Al$_{5}$Cu$_{3}$Pt$_{2}$ (space group #123), +0.75% biaxial strain in the (001) plane; PET-OMat-S (machine-learned potential); volume: 14.1 Å³/atom
Pb4C3Ge (space group Amm2), -3% biaxial strain in the (010) plane, other dimensions held; BLYP; density of states within about 0.2 eV of the Fermi level: 0.240 states/eV per atom; energy relative to the unstrained cell: 17.39 meV/atom; mean in-plane stress, positive in tension: -3.998 GPa
antiperovskite PbSr$_{3}$O; WC; volume: 26.9 Å³/atom; vs experiment: volume = 27.32 Å³/atom (diffraction)
RuMoN (space group #119), at 12 GPa; DFT (PBE); volume: 11.4 Å³/atom
NaBiS$_{2}$ (sodium bismuth sulfide) (space group #166), -0.5% biaxial strain in the (0001) plane; PET-OMAD-S (machine-learned potential) (remark: without LO-TO splitting); highest zone-center phonon frequency: 260 cm-1
SiGe (space group #187), -0.5% biaxial strain in the (10-10) plane; GFN1-xTB (tight binding); lowest optical phonon at the zone centre (negative if imaginary): 61.05 cm⁻¹
Sc$_{2}$CO (space group #166); WC; density of states within about 0.2 eV of the Fermi level: 0.079 states/eV per atom
Al$_{2}$InSc$_{2}$N$_{5}$ (space group #139), -2% uniaxial strain along [001]; DFT (PBEsol); calculated band gap: 0.71 eV
InAlSb2 (space group Ima2); HSE06 hybrid DFT (remark: doubtful: it includes the strain energy of another functional's geometry); energy relative to the F-43m order: -4.042 meV/atom
Li8ZrO6 (space group R-3), at 9 GPa; DFT (PBE); hole mass (harmonic mean over directions): 1.549 m_e
CsCl-type CsBr (space group Pm-3m); DFT (PBE); volume: 42.2 Å³/atom
NbTaY$_{3}$La$_{3}$Se$_{14}$ (space group #1); revTPSS (remark: doubtful: it includes the strain energy of another functional's geometry); formation energy: -1.54 eV/atom
In$_{3}$As$_{2}$Sb (space group #156); DFT (PBEsol) (remark: doubtful); elastic constant C13: 29.10 GPa; elastic constant C33: 94.48 GPa; elastic constant C44: 21.08 GPa
6H-germanium carbide, started as P63mc (form 1); r2SCAN meta-GGA; volume: 11.9 Å³/atom
Fe$_{2}$PbO$_{4}$ (space group #9); WC; calculated band gap: 1.43 eV
MgNb$_{2}$O$_{6}$ (magnesium niobate) (space group #136), -1.5% biaxial strain in the (001) plane; HSE06@PBE; calculated smallest direct gap: 4.284 eV; vs experiment: unstrained MgNb2O6 (Pbcn): optical gap = 4.2 eV (single crystal, 15 K, optical absorption edge)